When Na3Sb (hexagonal, Na3As type, P63/mmc) is measured, the band gap is 1.1 eV (n-type). DFT (LDA) gives Na3As-type sodium antimonide (+3% uniaxial strain along [1-100]) a theoretical lowest direct bandgap of 0.282 eV.
LAK predicts that thiospinel magnesium thiochromite has a highest spin magnetic moment among all atomic sites of 3.079 μ_B.
In experiments on SiO2 (P42/mnm), the optical gap is 8.75 eV (single crystal, 290 K, optical absorption threshold). DFT (r2SCAN) predicts that quartz (silicon dioxide) (space group P3221, No. 154) has a theoretical lowest direct bandgap of 6.887 eV.
DFT-PBEsol predicts that NiIrCo (space group P3m1, No. 156) (remark: doubtful) has an a-axis lattice constant of 2.601 Å, a unit-cell parameter c of 6.111 Å, a density ρ of 14.37 g cm⁻³, a mean nearest-neighbour distance of 2.481 Å, a min. Ni–1NN distance of 2.443 Å and a maximum first-shell bond length around nickel of 2.601 Å.